1. rhombohedral Ba₂SrTiMoO₈ in R3m: revPBE (remark: doubtful: it includes the strain energy of another functional's geometry) ΔEf -2.65 eV/atom
2. rhombohedral MnS in R3̄m: LDA maximum local spin moment 3.846 μB; vs experiment: MnS (α, Fm-3m): ordered moment 5 μB (for Mn, low temperature, neutron diffraction)
3. InGa2AlSb4 in Pmm2, Ge substituting for Sb (next to 2 Ga and 2 In), 6.25% Ge: r2SCAN unit cell dimension a 4.397 Å, cell length b 4.371 Å, c 12.52 Å, ⟨dNN⟩ (dopant site, 4-fold coordination) 2.556 Å, atomic volume change ΔΩ/Ω0 -1.387 %
4. Ruddlesden-Popper Rb₂CdCl₄, (100) face, 13.0 Å thick film: r2SCAN (remark: doubtful: it includes the strain energy of another functional's geometry) surface energy 0.19 J/m2
5. wurtzite LiCl: HSE06 computed energy band gap 7.26 eV; vs experiment: LiCl (rock salt, Fm-3m): band gap 9.4 eV (mostly low-temperature values)
6. orthorhombic HfTiN in Cmmm, (010) face, 3.7 Å thick film: AM05 computed energy band gap 0.00 eV
7. MnZnPCl in R3m, sheet, 3 layers: LDA (remark: not the ground state; doubtful: the k-mesh, or the interpolation on it, may be too coarse) magnetization M 1.23 μ_B/atom
8. monoclinic YNbO₄ in P2₁, (100) face, 5.2 Å thick film: PBE0@PBE computed energy band gap 5.28 eV; vs experiment: bulk YNbO4 (monoclinic fergusonite, C2/c): band gap 4.55 eV (powder, UV-vis diffuse reflectance)
9. orthorhombic HfZrO₄ in Pmmn, (100) face, 5.4 Å thick film: PBE E_vac − E_CBM 2.27 eV
10. zinc-blende SiGe in F4̄3m: LDA maximum phonon frequency at Γ (simulation cell) 417.3 1/cm, mixing enthalpy (reference states: Ge and Si, both in space group Fd3̄m) 20.04 meV/atom
11. trigonal PtCuAl₃ in P3m1, neutral vacant platinum site, 30-atom host supercell: optB88-vdW DOS within ~0.4 eV of EF 0.225 states/eV per atom
12. monoclinic MgAg₂GeTe₄ in C2: MACE-MPA-0 (machine-learned potential) volume per atom 33.2 Å³ per atom
13. monoclinic Sn₂SiGeS₄Se₄ in C2: PBEsol computed energy band gap 1.57 eV
14. orthorhombic PbGeCl₄ in Pmn2₁: RPBE electron effective mass 0.74 m₀
15. Mg2Zn4S3Te3 in P3m1, neutral Mg vacancy (site 2 of 2), 36-atom cell, from the pure elements: LDA (remark: doubtful: it includes the strain energy of another functional's geometry) formation energy 4.53 eV
16. MgAgAs-type ScAuSn, (110) face, 11.5 Å thick film: LDA (remark: doubtful: it includes the strain energy of another functional's geometry) surface energy 1.70 J/m2
17. GeSiO4 in I41/amd: PBE ΔEf -1.81 eV/atom
18. orthorhombic Hf₂W₃Ti₃Si₈ in Pmm2: PET-MAD-S 1.6 (machine-learned potential) (remark: doubtful: it relaxed to a cell whose proportions differ from the given one's by over 8%) maximum phonon frequency at Γ (simulation cell) 416.9 1/cm
19. β-Ge3N4 in P63/m, (0001) surface, 4.6 Å film: LDA E_vac − E_CBM 5.78 eV
20. low quartz (SiO₂), (0001) face, 10.9 Å thick film: HSE06@PBE computed minimum direct energy gap 5.835 eV; vs experiment: bulk SiO2 (P42/mnm): optical gap 8.75 eV (single crystal, 290 K, optical absorption threshold)
21. SmSI-type HfNCl, 2D slab, layer count 2: vdW-DF-C09 computed minimum direct energy gap 2.453 eV; vs experiment: bulk HfNCl (R-3m): smallest direct gap 4.0 eV (powder, optical spectroscopy)
22. Al6P2AsSb3 in Pmm2, neutral Sb vacancy (site 3 of 3), 48-atom cell, from the pure elements: PW91 (remark: doubtful: it includes the strain energy of another functional's geometry) formation energy 2.46 eV
23. InS in P63/mmc, Pb substituting for In, 1 in 16: PBE+D3(BJ) unit cell dimension a 3.892 Å, c 16.22 Å, ⟨dNN⟩ (dopant site, 4-fold coordination) 2.768 Å, atomic volume change ΔΩ/Ω0 1.417 %
24. tetragonal YVO₄ in I4₁/amd, (110) face, 5.0 Å thick film: PBEsol IP 7.57 eV